HfTi2TaSi4 in Pmmm | DFT (r2SCAN) | ρ: 7.597 g/cm3 | mean nearest-neighbour (NN) spacing: 2.615 Å | cell parameter a: 3.651 Å | lattice parameter b: 4.494 Å | unit cell dimension c: 7.560 Å | Ta-site bond length averaged over the 12 nearest neighbours: 2.804 Å
Ti2TaVSi4 in Pmmm | DFT-PBEsol | formation energy: -0.48 eV per atom
Pb8 S2 Se3 Te3 in Pmm2 | DFT (LDA) | calculated minimum direct band gap: 0.406 eV
Nb1 Ru1 in P4/mmm, +0.5% uniaxial deformation along [110] | SevenNet-0 (machine-learned potential) | V/N: 16.2 Å³/atom [measured: unstrained Nb1 Ru1 (P4/mmm): volume 15.88 Å³/atom (diffraction)]
C1 N1 Ti1 V1 in P4/mmm, +3.6% shear deformation between [001] and [110] | SevenNet-0 (machine-learned potential) | E_strained − E_unstrained: 3.354 meV/atom | shear stress τ: 3.147 GPa
In1 K1 Te2 in I4/mcm | PET-OMat-S (machine-learned potential) | formation energy: -0.72 eV per atom
Bi3 S6 Sb1 in R3m | SevenNet-0+D3(BJ) (machine-learned potential) (remark: without LO-TO splitting) | highest phonon wavenumber at q = 0 (without LO–TO splitting): 262 cm-1
Ge1 Si3 Ti3 Zr1 in Pm | DFT (LDA) | calculated electronic band gap: 0.00 eV
WMoN2 in P-3m1 | DFT-PBEsol | density of electronic states g(E) within roughly 0.2 eV on either side of the Fermi level: 0.448 states/eV per atom | ⟨vF⟩: 7.255 10⁵ m/s
Cl3 Na2 in R-3c | PET-MAD-S 1.6 (machine-learned potential) | V/N: 24.9 Å³/atom
Co3 Ni1 Si8 in C2/m, +1% biaxial strain parallel to (001), zero out-of-plane strain | DFT-PBE | density of electronic states g(E) within roughly 0.4 eV on either side of the Fermi level: 0.296 states/eV per atom | E_strained − E_unstrained: 3.080 meV/atom | average in-plane stress (tensile positive): 3.700 GPa
Au1 Na3 O1 in Pm-3m | hybrid DFT (HSE06) | calculated minimum direct band gap: 1.778 eV
K5LiSe3 in P-62m | PBE+D3(BJ) (remark: doubtful) | harmonic mean of the directional hole effective masses: 2.662 m0
Hf1 O9 Sr3 Ti2 in P4/mmm | DFT (LDA) | calculated minimum direct band gap: 2.046 eV
hexagonal Y2O3 in P-3m1 | GLLB-SC | effective mass of electrons: 0.90 m0
AlBCS in P3m1 | rVV10 (remark: without LO-TO splitting) | highest phonon wavenumber at q = 0 (without LO–TO splitting): 855 cm-1